DFT results

When LuNi5 (P6/mmm) is measured, the volume is 13.39 Å³/atom (diffraction). At the HSE06 level, LuNi5 [P6/mmm] (remark: doubtful) shows an average volume per atom of 13.4 Å^3/atom.
According to PBEsol, orthorhombic In2GaAlN4 [Amm2] (-1% uniaxial strain parallel to [100]) has an average volume per atom of 13.0 Å^3/atom.
At the r²SCAN level, tetragonal Bi$_{2}$Sr$_{2}$BaO$_{6}$ [I4/mmm, no. 139] shows an average volume per atom of 18.4 Å^3/atom.
According to HSE06, tetragonal ZnRu$_{5}$Hf$_{4}$ [P4/mmm, no. 123] (at 10 GPa) has an average volume per atom of 15.5 Å^3/atom.
According to PBEsol, orthorhombic Cs$_{2}$SiAsP [Ima2, no. 46] has an average volume per atom of 33.6 Å^3/atom.
At the PBEsol level, PdNiSn2 [P4mm] (+3% biaxial strain in the (001) plane) shows an average volume per atom of 18.3 Å^3/atom.
According to vdW-DF3-opt2, tetragonal ZnMgS$_{2}$ [P-4m2, no. 115] has an average volume per atom of 21.1 Å^3/atom.
According to TPSS, Cs2TeO2F4 [I4/mmm] (at 4 GPa) has an average volume per atom of 19.1 Å^3/atom.
According to PBEsol, tetragonal Sn$_{2}$Al$_{4}$FeSc$_{2}$ [I4/mmm, no. 139] has an average volume per atom of 18.5 Å^3/atom.
At the PBEsol level, rhombohedral SnMn$_{4}$Se$_{8}$ [R-3m, no. 166] (spins ferromagnetic) shows an average volume per atom of 22.5 Å^3/atom.
According to vdW-DF2, TaCoGe2 [P4/nmm] has an average volume per atom of 16.1 Å^3/atom.
At the r2SCAN-L level, cubic Hf$_{4}$B$_{3}$C [Pm-3m, no. 221] shows an average volume per atom of 13.6 Å^3/atom.
At the LDA level, Ti$_{2}$CSn MAX phase [P6$_{3}$/mmc, no. 194] shows an average volume per atom of 14.1 Å^3/atom.
At the PET-OMat-S (machine-learned potential) level, TaNbZn4Tl2 [P4/mmm] (+0.5% biaxial strain in the (110) plane) shows an average volume per atom of 17.8 Å^3/atom.
At the r²SCAN level, Sr3PSb [Pmmn] shows an average volume per atom of 34.5 Å^3/atom.
According to r2SCAN+D3(BJ), hexagonal helium [P6$_{3}$/mmc, no. 194] (remark: doubtful: two programs disagree under rVV10) has an average volume per atom of 45.9 Å^3/atom.